Simulation summary

- NiZrN2 in C2/m, monoclinic: DFT-r2SCAN ρ_calc 6.72 g cm⁻³, energy of cohesion 5.85 eV atom⁻¹, Fermi-level density of states 0.037 per eV per atom
- SrW4Ge in Pmma, orthorhombic: DFT-r2SCAN calculated VBM–CBM gap 0.00 eV
- TiO2 in P-31m, trigonal: r2SCAN+U average volume per atom 10.2 A^3/atom [measured: TiO2 (P42/mnm): volume 10.39 Å³/atom (diffraction)]
- Nb2MoZn6 in Cmmm, orthorhombic: DFT-r2SCAN average volume per atom 15.0 A^3/atom
- K3Mn5Al3SbO18 in P1: r2SCAN+rVV10 (remark: the magnetic order is undecided) maximum magnetic moment on an individual atom 3.19 Bohr magnetons, magnetization 0.23 T, ferromagnetic stabilization energy relative to the lowest competing magnetic order -22 meV per magnetic atom
- Zr3N in P-31m, (2-1-12) surface: DFT-r2SCAN work function Φ 3.07 eV
- Co6IrPd in Fm-3m, cubic, double counting: fixed, bands: pbesol, kelvin: 600: PBEsol+DMFT at 600 K with a fixed double counting minimum of the magnetic-ion character at the VBM and at the CBM (DMFT, 0 if gapless or if the gap is set by a wide band) 0.00 %
- Ba3Y2P4 in Pnnm: DFT-r2SCAN formation enthalpy -1.40 eV atom⁻¹
- TiFe2ZnC2 in P6_3/mmc, hexagonal: DFT-r2SCAN formation enthalpy -0.17 eV atom⁻¹
- Ti5Co2AlC5 in P4/mmm: DFT-PBEsol G 150 GPa, elastic modulus 371 GPa
- TaCr2C2P in P6_3/mmc, hexagonal: DFT-r2SCAN formation enthalpy -0.40 eV atom⁻¹
- CrIr2O7 in P2_1, monoclinic: r2SCAN+rVV10 (remark: the magnetic order is undecided) maximum magnetic moment on an individual atom 0.19 Bohr magnetons, magnetization 0.08 T, unsigned degree of spin polarisation at EF 10 %, ferromagnetic stabilization energy relative to the lowest competing magnetic order 0.0 meV per magnetic atom
- CuZnNiO3 in Cmcm, orthorhombic: r2SCAN+U formation enthalpy -1.15 eV atom⁻¹
- Cu2ZnMnIn2O6 in Pm, monoclinic: G₀W₀@HSE06 minimum spin-conserving direct band gap (HSE06+G0W0) 2.23 eV, exchange splitting of the conduction band minimum from G0W0 on top of HSE06 0.00 eV, G0W0 quasiparticle band gap with an HSE06 starting point 2.03 eV, valence band edge spin splitting (HSE06+G0W0) 0.00 eV
- BiSb2S5 in C2/m, monoclinic: r2SCAN+rVV10 formation enthalpy -0.28 eV atom⁻¹
- Fe2AlCrO6 in Pna2_1, orthorhombic: r2SCAN+U G 87 GPa, elastic modulus 227 GPa
- KHf2V3O12 in R-3c: r2SCAN+rVV10 formation enthalpy -3.00 eV atom⁻¹
- VNi2Bi in P6_3/mmc, hexagonal, double counting: fixed, bands: r2scan, kelvin: 600: r2SCAN+DMFT at 600 K with a fixed double counting minimum of the magnetic-ion character at the VBM and at the CBM (DMFT, 0 if gapless or if the gap is set by a wide band) 0.00 %
- Ba3(BO3)2 in R-3c: DFT-r2SCAN ρ_calc 4.98 g cm⁻³, decomposition energy (negative if stable) 7 meV atom⁻¹, energy of cohesion 6.25 eV atom⁻¹
- TlGaSe2 in C2/m: r2SCAN+rVV10 calculated direct band gap 1.73 eV
- Cs2CuGaAt6 in Cm: DFT-HSE06 calculated direct band gap 1.15 eV
- ZrSn2O4 in P4/nmm, tetragonal: r2SCAN+rVV10 average volume per atom 14.3 A^3/atom
- NaBaAlWO6 in P1, triclinic: the RPA on the volume (on PBEsol's orbitals) equilibrium volume V0 within the random phase approximation (RPA) 13.55 A^3/atom
- NiTi7N8 in P2_1/m, monoclinic: DFT-r2SCAN formation enthalpy -1.67 eV atom⁻¹
- Li2FeF4 in Fdd2, orthorhombic: r2SCAN+U incompressibility 71 GPa
- double perovskite Ca2ScSbO6: DD-r2SCANH with spin-orbit coupling minimum direct energy gap less the fundamental gap with the dielectric-dependent hybrid DD-r²SCANH 0.19 eV
- Cu2MgGeSe4 in Pmn2_1, orthorhombic: r2SCAN+rVV10 decomposition energy (negative if stable) 27 meV atom⁻¹
- Mg4TaN4 in C2/m, monoclinic: DFT-r2SCAN average volume per atom 12.0 A^3/atom
- Gd2IrO5 in C2/m, monoclinic: DFT-r2SCAN ρ_calc 8.78 g cm⁻³
- Au3BO4 in C2, monoclinic: AFQMC on cohesion (with the RPA's size correction) atomisation energy per atom calculated with AFQMC 4.11 eV atom⁻¹, fraction of the cohesive energy due to electron correlation 53 %
- Cu2ScAlO4 in C2/m, monoclinic: DFT-r2SCAN calculated VBM–CBM gap 2.42 eV
- NaVWI6 in P42/m: DFT-HSE06 maximum magnetic moment on an individual atom 2.61 Bohr magnetons, magnetization 0.00 T, ferromagnetic stabilization energy relative to the lowest competing magnetic order -103 meV per magnetic atom